Calculated properties

formula	symmetry	system	experiment	method	remark	result
lonsdaleite (C)	-	under biaxial strain of -4.5% in the (10-10) plane	unstrained C (diamond, Fd-3m): smallest direct gap = 7.12 eV (natural diamond, onset of direct absorption, optical absorption)	GW (G0W0 from LDA)	-	calculated direct band gap 5.709 eV
Cs2SnCl6	#225	under 1 GPa pressure	Cs2SnCl6 (vacancy-ordered double perovskite, Fm-3m) at ambient pressure: highest zone-centre phonon = 308 cm⁻¹ (powder, Raman spectroscopy)	DFT (PBEsol)	without LO-TO splitting	highest phonon wavenumber at q = 0 (without LO–TO splitting) 299 cm⁻¹
CdInGaTe4	#16	-	-	DFT-LDA	-	calculated direct band gap 0.590 eV
Ge3Si3N8	#166	-	-	rSCAN	-	electron effective mass 0.34 m0
HfSSe	#156	-1.5% axial strain in the [1-100] direction	-	rev-vdW-DF2	-	E_strain 2.161 meV atom⁻¹; uniaxial stress σ (positive in tension) -2.006 GPa
La3Fe2AlO9	#65	-	-	PET-OMat-S (machine-learned potential)	-	V/N 11.9 Å^3/atom
CaTiO3	#160	-	CaTiO3 (orthorhombic, Pnma): density = 4.1 g/cm³	DFT (PBEsol)	-	mass per unit volume 3.928 g/cm³; nearest-neighbor distance averaged over all atoms 1.972 Å; cell length a 5.428 Å; c 6.758 Å; ⟨d⟩ from the Ca site to its 12 NNs 2.744 Å
Ga5AlN5P	#156	-	-	PBE+D3	-	near-Fermi-level density of states (DOS, window half-width ≈ 0.4 eV) 0.056 states/eV per atom